compound, space group, system, method, remark, result, expt.
ordered Mg0.25Hg0.25Zn0.5O, "P3m1, #156", -, PBEsol+D3(BJ), without LO-TO splitting, ω_max(Γ) 611 cm-1, -
Sn3ZrS8, "C2/m, #12", "ε_[010] = +1%, uniaxial", PBE+D3(BJ), -, lattice parameter a 23.80 Å; b lattice parameter 3.692 Å; c-axis lattice parameter 6.354 Å; theoretical density 4.321 g/cm^3; mean NN distance 2.574 Å; shortest bond length from S to its first coordination sphere 2.563 Å, -
trigonal K1.5Na0.5SeO4, -, -, SevenNet-0+D3(BJ) (machine-learned potential), -, average volume per atom 16.2 Å³ per atom, volume = 16.29 Å³/atom (diffraction)
AgGeAs, P42/mmc, -, PET-OMAD-S (machine-learned potential), -, formation energy from the elements 0.36 eV/atom, -
AgRb3O2, "R-3c, #167", -, DFT (PBE), -, theoretical density 4.183 g/cm^3; mean NN distance 2.454 Å; lattice parameter a 8.320 Å; c-axis lattice parameter 15.74 Å; mean Ag-site bond distance (CN = 2) 2.038 Å, -
ordered Sn0.5Ge0.5O, "P4mm, #99", -, r2SCAN+rVV10, -, average volume per atom 15.3 Å³ per atom, -
Heusler MnFe2Al, Fm-3m, -, DFT-LDA, not the ground state, theoretical electronic band gap 0.00 eV, -
BiLiO2, "R-3m, #166", -, PBE+D3(BJ), -, lowest optical-branch frequency at the BZ center (negative for an imaginary mode) -133.0 cm-1, -
In6P2As3Sb, "P3m1, #156", -, DFT (r2SCAN), -, lattice parameter a 3.979 Å; c-axis lattice parameter 20.24 Å; theoretical density 6.567 g/cm^3; mean NN distance 2.789 Å, -
W3NbS8, "Cm, #8", "ε_[010] = -2%, uniaxial", GFN1-xTB (tight binding), -, electronic density of states near the Fermi level (within about 0.4 eV) 0.536 states/eV per atom; total energy per atom referenced to zero strain 3.562 meV/atom; tension-positive uniaxial stress -3.590 GPa, -
Re3FeAs10, P-1, -, DFT (PBE), -, lattice parameter a 7.857 Å; b lattice parameter 8.732 Å; c-axis lattice parameter 8.777 Å, -
NiNaKF4, "Fmm2, #42", "(001) biaxial strain, ε = -1.5%", DFT (r2SCAN), -, average volume per atom 13.5 Å³ per atom, -
Nb3Si3C5, Cm, -, DFT (PBE), -, theoretical electronic band gap 0.00 eV, -
niningerite (MgS), -, -, MACE-MPA-0 (machine-learned potential), -, average volume per atom 17.7 Å³ per atom, volume = 17.61 Å³/atom (diffraction)
Bi3Sb3SeS2Te6, -, "sheet, +0.8% biaxial strain in its plane", PBE+D3(BJ), doubtful, electron affinity 4.27 eV, -
InScLa2O6, "P4/mmm, #123", -, MACE-MPA-0 (machine-learned potential), without LO-TO splitting, ω_max(Γ) 756 cm-1, -